Calculations on Sc5Ag4In in P4/mmm with vdW-DF3-opt1 yield a calculated Eg of 0.00 eV.
With HSE06, we obtain for CsBi4Te6 in C2/m (+2% biaxial strain in the (100) plane) a calculated Eg of 0.83 eV. Measurements on unstrained CsBi4Te6 (C2/m) find a band gap of 0.1 eV (powder, 295 K, infrared diffuse reflectance).
With HSE06, we obtain for orthorhombic ScAgTiSe4 in Imma, #74 (with the lattice vectors of ScAgZrSe4) a calculated Eg of 0.65 eV.
With PBEsol, we obtain for rhombohedral Sr3Ta2O8 in R-3m, #166 (under uniaxial strain of -2% in the [1-100] direction) (remark: doubtful: the cells may differ in a second way, such as a distortion that only some of them made, so their differences needn't come from the stated change) a calculated Eg of 4.09 eV.
Calculations on NaLi2AcP2 in P-3m1 with HSE06 yield a calculated Eg of 1.47 eV.
Calculations on tetragonal Ba2Nb5O9 in P4/mmm, #123 (biaxial ε∥ = +1.5%, (100) plane) with PBEsol yield a calculated Eg of 0.00 eV.
With HSE06+D3, we obtain for orthorhombic C4H6N2Te2Pb in Pmmn, #59 (under 1 GPa) a calculated Eg of 2.40 eV.
Calculations on ZrPd2Cu in I4/mmm with MS2 yield a calculated Eg of 0.00 eV.
Calculations on tetragonal Hf4Fe3Rh in P4/mmm, #123 with HSE06 yield a calculated Eg of 0.00 eV.
With r²SCAN50, we obtain for orthorhombic BaNiO2 in Cmcm, #63 (biaxial ε∥ = +1.6%, (100) plane) a calculated Eg of 6.70 eV.
With PBEsol, we obtain for RbCdCl2Br in P4/mmm (+2% uniaxial strain along [001]) a calculated Eg of 1.33 eV.
With DD-r²SCANH, we obtain for trigonal NaAcFeH6 in P3m1, #156 a calculated Eg of 2.80 eV.
Calculations on Ti2WAl2 in C2/m (at 10 GPa) with BEEF-vdW yield a calculated Eg of 0.00 eV.
With PBEsol, we obtain for ZrTe in P-6m2 (+3% uniaxial strain along [1-100]) a calculated Eg of 0.00 eV.
With HSE06, we obtain for monoclinic Ca5MgTe5S in Cm, #8 a calculated Eg of 2.39 eV.
With HISS, we obtain for monoclinic C10H6B2F4N4 in C2/m, #12 (under 6 GPa) a calculated Eg of 4.94 eV.